Task: estimate the LDA result for a (010) slab of AlBN2 in Pmc21, orthorhombic (15.0 Å thick).
Answer: calculated band gap 2.07 eV

Q: What does HSE06@PBE give for a 2D sheet of Bi2Sb2Se3Te3 in Cm, monoclinic (1L)?
A: The calculated band gap is 1.18 eV.

Q: What does PBE give for the (11-20) surface of Al4P2S3 in P-6m2 (7.5 Å film)?
A: The calculated band gap is 0.00 eV.

Task: estimate the r2SCAN result for a (001) slab of Hf2Au in I4/mmm, tetragonal (5.8 Å thick).
Answer: calculated band gap 0.00 eV

Task: estimate the PBEsol result for ScZnAlO4 in Imma, orthorhombic.
Answer: calculated band gap 3.51 eV

Q: What does PBEsol give for the (100) surface of TiAu2 in I4/mmm (3.4 Å film)?
A: The calculated band gap is 0.00 eV.

Q: What does PBEsol give for HgZnS2O8 in Pm, monoclinic?
A: The calculated band gap is 2.14 eV.

In the lab, bulk Au (phase not stated) shows a band gap of 0 eV (a metal, no gap).
Q: What does LDA give for the (111) surface of Au in Im-3m (12.4 Å film)?
A: The calculated band gap is 0.00 eV.

Q: What does PBEsol give for a (100) slab of ThSb2 in P4/nmm, tetragonal (8.7 Å thick)?
A: The calculated band gap is 0.00 eV.

Q: What does PBEsol give for a (110) slab of RhTaO4 in I41md, tetragonal (4.7 Å thick)?
A: The calculated band gap is 0.90 eV.

Task: estimate the r2SCAN result for ordered Si0.125Ge0.875 in P-43m, cubic.
Answer: calculated band gap 0.51 eV

Q: What does PW91 give for a (0001) slab of RuIr2 in P-3m1, trigonal (20.1 Å thick)?
A: The calculated band gap is 0.00 eV.

Task: estimate the HSEsol result for ordered Sb2Se0.5Te2.5 in P2/m, monoclinic.
Answer: calculated band gap 0.27 eV

As measured, bulk Lu (P63/mmc) has a band gap of 0 eV (a metal, no gap).
Q: What does PBE+D3(BJ) give for a (0001) slab of hexagonal close-packed Lu (21.9 Å thick)?
A: The calculated band gap is 0.00 eV.

Q: What does PBE give for Ge2Sb2Se2Te2S in Cm, monoclinic (remark: doubtful)?
A: The calculated band gap is 0.00 eV.

In experiments on BP (F-43m), the band gap is 2.1 eV.
Q: What does GW (G₀W₀@PBE) give for c-BP?
A: The calculated band gap is 1.92 eV.

As measured, bulk Si (diamond-type) has a band gap of 1.1 eV (indirect).
Q: What does HSE06 give for the (11-20) surface of R8 Si in R-3 (11.7 Å film, hydrogen-capped)?
A: The calculated band gap is 1.16 eV.

As measured, BaTiO3 (Pm-3m) has a band gap of 3.41 eV (thermal gap from high-temperature equilibrium conductivity (above 600 C), conductivity minimum vs PO2).
Q: What does PBE give for cubic BaTiO3?
A: The calculated band gap is 1.76 eV.

As measured, bulk MgTa2O6 (P42/mnm) has a band gap of 4.28 eV (absorption edge in optical transmission).
Q: What does HSE06@PBE give for a (001) slab of trirutile-type MgTa2O6 (4.6 Å thick)?
A: The calculated band gap is 3.66 eV.

Experiment gives bulk KBiS2 (R-3m) a band gap of 1.55 eV (powder, diffuse reflectance).
Q: What does PBE0@PBE give for a (11-20) slab of β-KBiS2 (10.2 Å thick)?
A: The calculated band gap is 2.49 eV.

Measurements on SnO (P4/nmm) find a band gap of 0.7 eV (indirect, optical absorption).
Q: What does PBE+D3 give for tetragonal SnO?
A: The calculated band gap is 0.00 eV.

Task: estimate the HSE06@PBE result for NaCaHSiO4 in P21, monoclinic.
Answer: calculated band gap 6.35 eV

Task: estimate the PBE result for a (11-20) slab of CaPbS2 in R-3m, rhombohedral (4.1 Å thick).
Answer: calculated band gap 2.68 eV

Q: What does PBE0@PBE give for the (11-20) surface of CuPt-ordered In2PAs in R3m (6.3 Å film)?
A: The calculated band gap is 1.67 eV.